Computed values

Ti2TaNbNi2Si10 (space group I4/mmm)
functional: SevenNet-l3i5 (machine-learned potential)
C44: 9.80 GPa
νH: 0.415
longitudinal sound velocity vl (polycrystalline): 5.725 km s⁻¹
speed of sound (shear waves, polycrystal): 2.182 km s⁻¹
elastic Debye temperature θD: 301.5 K

FeHf2Si2 (space group Immm)
functional: DFT (PBEsol)
compression modulus: 184 GPa

YTe (space group P63/mmc)
functional: mTASK
remark: doubtful
density of states within about 0.2 eV of the Fermi energy: 0.346 states/eV per atom

CuGeSiP3 (space group Cc)
functional: r2SCAN meta-GGA
calculated electronic band gap: 0.43 eV

LaInS2 (space group R-3m), external pressure of 1.5 GPa
functional: r2SCANh
calculated lowest direct bandgap: 2.654 eV

Y2ScIrAl3Sn2 (space group Amm2)
functional: r2SCAN meta-GGA
calculated electronic band gap: 0.00 eV

B20 CrGe, external pressure of 9 GPa
functional: PET-OMat-S (machine-learned potential)
volume per atom: 12.9 A^3/atom

GeSc2S2Te2 (space group Imm2), -0.75% uniaxial strain along [010]
functional: r2SCAN+rVV10
calculated electronic band gap: 0.00 eV

Na2MnSnO4 (space group P2/m), no spin
functional: r2SCAN meta-GGA
volume per atom: 11.0 A^3/atom

Ca5Mg4Al (space group P4/mmm)
functional: PET-OMAD-S (machine-learned potential)
frequency of the lowest Γ-point optical mode (negative values denote imaginary frequencies): 61.70 cm-1

Cs2Na2HfTe4 (space group C222)
functional: DFT (PBEsol)
formation enthalpy: -0.94 eV atom⁻¹

BaCo3Ni2 (space group P6/mmm)
functional: DFT (PBEsol)
compression modulus: 123 GPa

Ni3AuS (space group Pm-3m)
functional: DFT (PBEsol)
volume per atom: 13.5 A^3/atom

D022 NbPd3 (space group I4/mmm), (110) plane strained biaxially by -3%
functional: PET-OMAD-S (machine-learned potential)
volume per atom: 14.5 A^3/atom
experiment: unstrained NbPd3 (I4/mmm): volume 14.90 Å³/atom (diffraction)

CrRuP (space group Pnma)
functional: r2SCANh
calculated electronic band gap: 0.43 eV

hcp Ar (space group P63/mmc), external pressure of 1 GPa
functional: r2SCAN+rVV10
volume per atom: 30.1 A^3/atom

Y2WMoGe2C (space group Cm)
functional: r2SCAN meta-GGA
ρ_calc: 8.053 g/cc
average nearest-neighbor distance ⟨dNN⟩: 2.343 Å
cell parameter a: 11.07 Å
b-axis length: 3.857 Å
c-axis lattice parameter: 7.162 Å
lattice angle β of the conventional cell: 124.0 °

Cu3AgO4 (space group Pmmm)
functional: DFT (PBEsol)
remark: doubtful: the average over energy may be far from the value at the Fermi level itself, and can even change the other way
density of states within about 0.4 eV of the Fermi energy: 0.538 states/eV per atom

ScNi2Sb (space group Fm-3m)
functional: DFT-LDA
volume per atom: 14.3 A^3/atom

Ga4Al3SbAs6 (space group R3m)
functional: TASK
mh* (harmonic average over directions): 0.285 m₀

CuSn2Sb3 (space group Cc), external pressure of 2 GPa
functional: DFT (PBEsol)
volume per atom: 30.1 A^3/atom

V3Al (space group Pm-3n)
functional: DFT-LDA
density of states within about 0.2 eV of the Fermi energy: 1.928 states/eV per atom

Ti4CuNi (space group P4/mmm)
functional: DFT (PBEsol)
C33: 173.9 GPa
C44: 88.82 GPa
νH: 0.314
longitudinal sound velocity vl (polycrystalline): 6.150 km s⁻¹
speed of sound (shear waves, polycrystal): 3.203 km s⁻¹
elastic Debye temperature θD: 437.7 K

CsSbTe2 (space group R3m)
functional: vdW-DF2
remark: doubtful
mh* (harmonic average over directions): 2.147 m₀

CaMg3Ge8O20 (space group Pm)
functional: r2SCAN meta-GGA
electron effective mass: 0.33 m₀

TaNi5 (space group P-62m)
functional: SevenNet-l3i5 (machine-learned potential)
remark: without LO-TO splitting
highest optical phonon frequency at Γ: 258 cm-1

HfZr2CoNi2Al3 (space group Amm2), -2% biaxial strain in the (001) plane
functional: r2SCAN meta-GGA
longest Al bond length in the first coordination shell: 2.996 Å
(001) out-of-plane strain: 2.087 %

CO2 (space group Fm-3m)
functional: MACE-MPA-0 (machine-learned potential)
remark: doubtful: it includes the strain energy of another functional's geometry
formation enthalpy: 1.53 eV atom⁻¹

Ta3Ir3Ge2Si (space group P-62m)
functional: PET-OMat-S (machine-learned potential)
formation enthalpy: -0.50 eV atom⁻¹

C5H10N2Te2 (space group C2/c), external pressure of 2 GPa
functional: PET-OMat-S+D3(BJ) (machine-learned potential)
volume per atom: 9.4 A^3/atom

C7H6ClN3O4S2 (space group P1), (001) plane strained biaxially by +0.5%
functional: r2SCAN+D3(BJ)-ATM
remark: doubtful
mh* (harmonic average over directions): 6.142 m₀

Nb2RuAg3 (space group P63/mmc)
functional: HSE06 hybrid DFT
frequency of the lowest Γ-point optical mode (negative values denote imaginary frequencies): -92.42 cm-1